According to optB88-vdW, NbLaMg2O6 in Fm-3m (remark: doubtful: the gap is so narrow that the bands may be inverted) has a hole conductivity effective mass (directional harmonic mean) of 0.766 m0.

At the r²SCAN+D3(BJ) level, 3R-WS2 (under biaxial strain of -2.25% in the (0001) plane, other dimensions fixed) shows a hole conductivity effective mass (directional harmonic mean) of 0.710 m0, a strain energy of 18.92 meV/atom and an average in-plane stress (tensile positive) of -7.859 GPa. When WS2 (single layer, P63/mmc) is measured, the hole mass is 0.4 m_e (monolayer, film, 110 K, ARPES).

According to DFT (r2SCAN), Ir3LaGeSi in P6/mmm (remark: doubtful: it includes the strain energy of another functional's geometry) has an E_f of -0.89 eV/atom.

According to DFT (PBEsol), rock salt TmSb has a net magnetic moment μ of 0.76 μ_B/atom.

At the DFT (PBEsol) level, SiGe in R3m (+1% biaxial strain parallel to (11-20)) shows a cell length a of 3.947 Å, a lattice constant c of 38.77 Å, a volumetric mass density of 3.866 g/cm³, a mean nearest-neighbour (NN) spacing of 2.399 Å, a minimum first-shell coordination distance d_min of Ge of 2.405 Å and a first-shell Ge bond distance (max.) of 2.472 Å.

At the HSE06@PBE level, GeSi5N8 in Pm (-2.4% biaxial strain parallel to (001)) shows a computed lowest direct bandgap of 5.708 eV.

At the DFT (PBE) level, SnSrO2 in R3m shows a wavenumber of the lowest-lying optical phonon at the Brillouin zone centre (negative if imaginary) of 101.8 cm^-1 and a mean clamped-ion dielectric constant of 5.805.

At the SevenNet-l3i5 (machine-learned potential) level, PbZrSr2O6 in P4/mmm shows a wavenumber of the lowest-lying optical phonon at the Brillouin zone centre (negative if imaginary) of -88.05 cm^-1.